With vdW-DF-cx, we obtain for IrPdO2 (space group R-3m) a volume of 12.5 Å³ per atom.
Calculations on CoPb2 (space group I4/mcm) with SCAN+rVV10 yield a volume of 20.1 Å³ per atom.
With rVV10, we obtain for HfSeTe (space group P3m1) a volume of 28.4 Å³ per atom.
Calculations on B1 indium nitride (+3% uniaxial strain along [110]) with PBEsol yield a volume of 12.7 Å³ per atom. Experiment gives unstrained InN (P63mc) a volume of 15.39 Å³/atom (diffraction).
With WC, we obtain for InGaAsBi (space group I212121) a volume of 29.7 Å³ per atom.
With rSCAN, we obtain for TlIO3 (thallium(I) iodate) (space group R3m) a volume of 18.2 Å³ per atom.
With PBEsol, we obtain for Ti3Pt2Au (space group P4/mmm) a volume of 15.7 Å³ per atom.
Calculations on SnGe5Si2 (space group Cmm2) (+1.5% biaxial strain in the (001) plane) with HISS+SOC yield a volume of 23.5 Å³ per atom.
Calculations on RuNi2Cu (space group P-6m2) (-2.25% uniaxial strain along [1-100]) with MACE-MPA-0 (machine-learned potential) yield a volume of 11.9 Å³ per atom.
Calculations on Ce2Mn2SiGe (space group P4mm) with PET-OMat-S (machine-learned potential) yield a volume of 19.0 Å³ per atom.
Calculations on MoO3 (space group P63) with PET-MAD-S 1.6 (machine-learned potential) yield a volume of 12.2 Å³ per atom. When MoO3 (Pnma) is measured, the volume is 12.69 Å³/atom (diffraction).
Calculations on AuCu3 (space group Pmmm) with EAM (force field) yield a volume of 13.3 Å³ per atom. Experiment gives AuCu3 (Pm-3m) a volume of 13.08 Å³/atom (diffraction).
With r2SCAN, we obtain for Bi2Sn3P6 (space group R3m) a volume of 22.6 Å³ per atom.
With r2SCAN, we obtain for CdHfO3 (cadmium hafnate) (space group R-3) a volume of 13.1 Å³ per atom.
Calculations on TaZr3C4 (space group Pm-3m) with r²SCAN-L yield a volume of 12.5 Å³ per atom.
Calculations on Ga2AlP3 (space group I-4m2) with GFN1-xTB (tight binding) yield a volume of 22.1 Å³ per atom.
Calculations on ZrNb3C4 (space group Pm-3m) with HISS+SOC yield a volume of 11.4 Å³ per atom.
With rVV10, we obtain for Re3S4SeTe (space group Cm) a volume of 20.1 Å³ per atom.
With r²SCAN+rVV10, we obtain for VMnIrNi (space group Pmmm) (+1% uniaxial strain along [100]) (remark: doubtful) a volume of 12.7 Å³ per atom.
With rVV10, we obtain for beta-vanadium pentoxide (-1.2% biaxial strain in the (001) plane) a volume of 11.6 Å³ per atom. When unstrained V2O5 (Pmmn) is measured, the volume is 12.91 Å³/atom (diffraction).
With LDA, we obtain for 1T-vanadium disulfide a volume of 15.5 Å³ per atom.
With r2SCAN, we obtain for Sn3GeO8 (space group Cmmm) a volume of 11.4 Å³ per atom.
With PBEsol, we obtain for VNbMoP3 (space group R3) a volume of 14.3 Å³ per atom.
With rigid-ion Morse (force field), we obtain for α-quartz germanium dioxide (-1.5% biaxial strain in the (0001) plane) a volume of 16.1 Å³ per atom. In experiments on unstrained GeO2 (P3221), the volume is 13.53 Å³/atom (diffraction).